Calculated properties

[PBEsol] Cd3ZnSe2Te2 [P3m1], -4.5% uniaxial strain along [0001]: energy relative to the unstrained cell = 10.64 meV/atom, uniaxial stress, positive in tension = -2.391 GPa
[r²SCAN] HfZr4N5 [Immm]: density of states within about 0.2 eV of the Fermi level = 0.307 states/eV per atom
[PBE] Sc4AlN5 [C2/m]: volume = 10.9 Å³ per atom
[LDA] niobium germanium carbide (Nb2GeC) [P3m1, trigonal]: volume = 16.3 Å³ per atom
[LDA] SnGeTe2, sheet, +4% biaxial strain in its plane (remark: doubtful): electron affinity = 3.66 eV
[r²SCAN] Hf2ZrNbS8 [P-4m2] (remark: doubtful): density of states within about 0.4 eV of the Fermi level = 0.302 states/eV per atom
[PBE] W [Im-3m]: Poisson's ratio (Hill average) = 0.294, longitudinal speed of sound in a polycrystal = 5.133 km/s, transverse speed of sound in a polycrystal = 2.773 km/s, elastic Debye temperature = 364.3 K; vs experiment: Poisson's ratio = 0.28 (polycrystal, 295 K), longitudinal speed of sound = 5.41 km/s (bulk (plate) velocity, drawn), transverse speed of sound = 2870 m/s (bcc), Debye temperature = 315 K (bcc, calorimetric)
[PET-MAD-S 1.6+D3(BJ) (machine-learned potential)] niningerite (magnesium monosulfide): shear modulus (Hill average) = 58.33 GPa, Young's modulus (Hill average) = 142.5 GPa, Poisson's ratio (Hill average) = 0.222, longitudinal speed of sound in a polycrystal = 7.770 km/s, transverse speed of sound in a polycrystal = 4.647 km/s, elastic Debye temperature = 591.7 K
[PBEsol] Ti2CaSrO6 [P4mm, tetragonal], biaxial ε_∥ = +3.6%, (001) plane (remark: doubtful): hole mass (harmonic mean over directions) = 1.205 m_e
[HSE06] boron nitride (BN), two-dimensional structure, in-plane ε_xx = ε_yy = +0.75%: electron affinity = 1.01 eV
[LDA] Ta2Hf3S6Se4 [P3m1, trigonal]: computed band gap = 0.00 eV
[PBE] Ni3CoGe4 [Pm, monoclinic]: formation energy = -0.22 eV per atom
[PBEsol] Mo2Co [Fm-3m], at 4.5 GPa: volume = 14.9 Å³ per atom
[rigid-ion Morse (force field)] h-barium metatitanate, biaxial ε_∥ = -3%, (0001) plane: energy relative to the unstrained cell = 25.70 meV/atom, mean in-plane stress, positive in tension = -10.92 GPa
[PBE] In2SrP2 [P6_3/mmc, hexagonal]: electron effective mass = 0.07 electron masses
[PBE] RuTiHf2N4 [Pmmm, orthorhombic]: formation energy = -1.17 eV per atom
[PET-OMAD-S+D3(BJ) (machine-learned potential)] GaIn3Se4 [P3m1, trigonal], biaxial ε_∥ = -2%, (0001) plane: energy relative to the unstrained cell = 6.234 meV/atom, mean in-plane stress, positive in tension = -1.945 GPa
[MACE-MPA-0 (machine-learned potential)] Pb2CuTeO6 [Fm-3m] (remark: doubtful: it relaxed to a cell whose proportions differ from the given one's by over 8%): lowest optical phonon at the zone centre (negative if imaginary) = -170.0 cm⁻¹
[PBE] Co4GeSi3 [R3, rhombohedral]: lattice constant a = 6.322 Å, lattice constant c = 7.801 Å, density = 7.244 g/cm³, mean distance to the nearest neighbour = 2.331 Å, shortest distance from Ge to its first shell of neighbours = 2.369 Å, longest distance from Ge to its first shell of neighbours = 2.788 Å
[LAK] Pb2MoO5 [C2/m], -2% uniaxial strain along [010]: hole mass (harmonic mean over directions) = 1.800 m_e
[PBEsol] Al5P2As3 [R3m, rhombohedral]: formation energy = -0.48 eV per atom
[r²SCAN] Ge2As2Te5 [P-3m1, trigonal] (remark: doubtful: the gap is so narrow that the bands may be inverted): electron effective mass = 0.08 electron masses
[SevenNet-l3i5 (machine-learned potential)] lutetium stannate (Lu2Sn2O7) [C2/m, monoclinic]: bulk modulus = 113 GPa
[PBEsol+D3] S [P3221], +1.5% biaxial strain in the (0001) plane: lowest optical phonon at the zone centre (negative if imaginary) = 29.22 cm⁻¹
[PBEsol] Al6ZnPd [Pmmm, orthorhombic], under uniaxial strain of -3% in the [100] direction: volume = 15.3 Å³ per atom
[LDA] Fe2Th [Fd-3m, cubic], FM spin arrangement: magnetic moment = 0.78 μB per atom
[MACE-MPA-0 (machine-learned potential)] Pb2Ir3Se2 [R-3m, rhombohedral] (remark: doubtful: it relaxed to a cell whose proportions differ from the given one's by over 8%): shear modulus (Hill average) = 27.56 GPa, Young's modulus (Hill average) = 73.45 GPa, elastic constant C11 = 141.0 GPa, elastic constant C12 = 66.24 GPa, elastic constant C13 = 50.06 GPa, elastic constant C33 = 79.36 GPa
[r²SCAN] lead hafnium oxide (PbHfO3) [P4mm, tetragonal]: volume = 14.1 Å³ per atom; vs experiment: PbHfO3 (Pbam): volume = 13.97 Å³/atom (diffraction)
[RPBE] TiZrHf2O8 [Cm, monoclinic]: computed smallest direct gap = 3.157 eV
[MACE-MPA-0 (machine-learned potential)] Si2TeS3 [C2, monoclinic]: volume = 26.6 Å³ per atom
[PBEsol] AlRu2Ti [P4/mmm, tetragonal], under uniaxial strain of +2% in the [001] direction: volume = 13.8 Å³ per atom
[PBE+D3(BJ)] ZrSnGe2O8 [Pmm2, orthorhombic]: formation energy = -1.93 eV per atom